DFT results

With DFT-PBEsol, we obtain for HfNb3O6 in R-3 an effective mass of electrons of 2.40 m_0.

With DFT-r2SCAN, we obtain for CoPd7 in I4/mmm a magnetic moment per atom of 0.55 Bohr magnetons per atom.

With DFT-r2SCAN, we obtain for Mg3Cd3S5Se in P3m1 an average volume per atom of 24.6 A^3/atom.

With PET-MAD-S 1.6 (machine-learned potential), we obtain for Sr2Cd4AlInSi2 in C2 a Hill shear modulus of 28.77 GPa, a Young's modulus E in the Hill approximation of 73.17 GPa, a Hill-averaged Poisson ratio of 0.272, a longitudinal wave velocity of the polycrystalline aggregate of 4.003 km s⁻¹, an isotropic aggregate VS of 2.241 km s⁻¹ and a Debye temperature ΘD from the average sound velocity of 258.0 K.

Calculations on InN4ScY2 in P4/mmm with BEEF-vdW yield a computed band gap of 0.00 eV.

With DFT-PBEsol, we obtain for Mg2YZn4 in I4/mmm (remark: without LO-TO splitting) a highest-frequency Γ mode without LO–TO splitting of 398 cm-1.

With PET-MAD-S 1.6 (machine-learned potential), we obtain for stannite-type Cu2GeTe4Zn (under uniaxial strain of -1.5% in the [100] direction) a lowest zone-center optical phonon frequency (negative if imaginary) of 59.18 cm-1.

With HISS, we obtain for HfTaPdSb3 in I212121 (remark: doubtful) a mixing energy relative to Ta2PdSb3 and Hf2PdSb3 in the P-4m2 structure of 12.16 meV/atom.

With DFT-HSE06, we obtain for KHS in P21/m a length of lattice vector a of 4.405 angstrom, a b of 4.955 angstrom, a unit-cell parameter c of 6.644 angstrom, a crystallographic density Dx of 1.682 g/cm^3, a mean NN distance of 1.881 angstrom and a conventional unit cell angle β of 100.7 deg. Experimentally, KHS (P21/m) has a = 4.306, b = 4.91, c = 6.538 Å (4 K, neutron powder diffraction, on the paper's own axes). Experimentally, KHS (trigonal, R-3m) has a density of 1.7 g/cm³.

Calculations on Cs2CaI3Cl in Immm with DD-RSH-CAM yield a computed lowest direct bandgap of 6.686 eV.

With DFT-PBEsol, we obtain for BiRbSr in P4/nmm a lowest zone-center optical phonon frequency (negative if imaginary) of 30.52 cm-1.

With optB88-vdW, we obtain for AgCu2 in P63/mmc a lowest zone-center optical phonon frequency (negative if imaginary) of 30.88 cm-1.

With DFT-r2SCAN, we obtain for AgAsHgO4 in I-4 an effective mass of electrons of 0.39 m_0.

Calculations on HSbSr2 in P4/nmm with TASK yield an effective mass of electrons of 0.53 m_0.

Calculations on BaGe2Mg2 in Fmmm with DFT-PBEsol yield a mean density of states in a window of roughly ±0.4 eV centred on EF of 0.361 states/eV per atom.

Calculations on K4O6SSe in P3m1 (-1% (0001) biaxial strain) with DFT (LDA) yield a computed band gap of 4.17 eV.

With DFT-HSE06, we obtain for CsSbCl6 in R-3 (-1.2% biaxial strain in the (0001) plane) a computed lowest direct bandgap of 3.477 eV.

With SG4, we obtain for CuPt-type AsGa2Sb a mean density of states in a window of roughly ±0.2 eV centred on EF of 0.029 states/eV per atom.

With MACE-MPA-0 (machine-learned potential), we obtain for CTi6Zn2 in P-62m a C44 of 60.54 GPa, a Hill-averaged Poisson ratio of 0.308, a longitudinal wave velocity of the polycrystalline aggregate of 6.069 km s⁻¹, an isotropic aggregate VS of 3.196 km s⁻¹ and a Debye temperature ΘD from the average sound velocity of 433.9 K.

With DFT-PBEsol, we obtain for Li3As in Fm-3m a ΔHf of -0.69 eV atom⁻¹. Experiment gives Li3As (P63/mmc) a formation enthalpy of -340 kJ/mol.

With PET-OMAD-S (machine-learned potential), we obtain for AlAuZr in P63/mmc (under uniaxial strain of +1.5% in the [11-20] direction) (remark: without LO-TO splitting) a highest-frequency Γ mode without LO–TO splitting of 320 cm-1.

Calculations on AlIn2P3 in P-3m1 with DFT-r2SCAN yield an average volume per atom of 19.2 A^3/atom.

With DFT-HSE06, we obtain for Pd2CuSn4 in R-3m a K0 of 89 GPa.

With DFT-r2SCAN, we obtain for MnFe2Ni in P4/mmm (at 2.5 GPa) a mean density of states in a window of roughly ±0.2 eV centred on EF of 0.614 states/eV per atom, a Fermi velocity averaged over the Fermi surface of 4.108 10⁵ m/s, a spin polarization P close to the Fermi level of -49.08 % and a maximum local spin moment of 3.604 μB.

Calculations on Li2RaPbSe4 in I-42m with DFT-PBEsol yield an orientationally averaged effective hole mass (harmonic average) of 0.724 m_0, a Hill shear modulus of 15.20 GPa, a Young's modulus E in the Hill approximation of 39.47 GPa, a C11 of 56.99 GPa and a C12 of 29.02 GPa.

Calculations on AuCu I (+2% strain along the [100] axis, no transverse cell relaxation) with DFT-PBEsol (remark: without LO-TO splitting) yield a highest-frequency Γ mode without LO–TO splitting of 192 cm-1.

With DFT-HSE06, we obtain for BeCd2S3 in P-3m1 a computed band gap of 1.23 eV.

Calculations on AlIn2N5Sc2 in R3m with DFT-HSE06 yield a length of lattice vector a of 3.171 angstrom, a unit-cell parameter c of 38.47 angstrom, a crystallographic density Dx of 6.194 g/cm^3 and a mean NN distance of 2.210 angstrom.

With rigid-ion Morse (force field), we obtain for scheelite GeO4Zr (+4.5% (001) biaxial strain) an average volume per atom of 11.2 A^3/atom. In experiments on unstrained GeO4Zr (I41/a), the volume is 10.41 Å³/atom (diffraction).

Calculations on Cl2Na in C2/m with PET-OMAD-S (machine-learned potential) (remark: without LO-TO splitting) yield a highest-frequency Γ mode without LO–TO splitting of 404 cm-1.

Calculations on TeSe2 in C2/m (+1% uniaxial strain along [001]) with r2SCAN+D3(BJ) yield a length of lattice vector a of 7.952 angstrom, a b of 3.935 angstrom, a unit-cell parameter c of 5.387 angstrom, a crystallographic density Dx of 5.629 g/cm^3, a mean NN distance of 2.549 angstrom and a smallest first-neighbour distance of selenium of 2.402 angstrom.

Calculations on Mg2SSe in R-3m with mBJ yield a computed lowest direct bandgap of 3.762 eV.